Computed values

At the SevenNet-l3i5 (machine-learned potential) level, NiAs-type SnCu (biaxial ε$_∥$ = -2.4%, (0001) plane) shows a strain-induced change in total energy of 7.261 meV per atom and an average in-plane stress (tensile positive) of -2.476 GPa. When CaS (Fm-3m) at ambient pressure is measured, the volume is 23.03 Å³/atom (diffraction). According to r²SCAN, rock-salt CaS (No. 225) (under 1 GPa) has an atomic volume of 22.8 A^3/atom. In experiments on LaAs (Fm-3m), the volume is 29.09 Å³/atom (diffraction). According to LDA, rock-salt LaAs (No. 225) has an atomic volume of 27.9 A^3/atom. At the PBEsol level, rock-salt YSe (biaxial ε$_∥$ = -2%, (001) plane) shows a DOS within ~0.2 eV of E$_F$ of 0.463 states/eV per atom, a mean magnitude of the group velocity on the Fermi surface of 8.774 10⁵ m/s, a Drude plasma energy ħω_p averaged over directions of 6.732 eV, an unscreened plasma energy in the basal plane of 6.794 eV, an ω$_p$ ∥ c of 6.608 eV and an orientationally averaged ρλ figure of merit of 10.16 10⁻¹⁶ Ω m².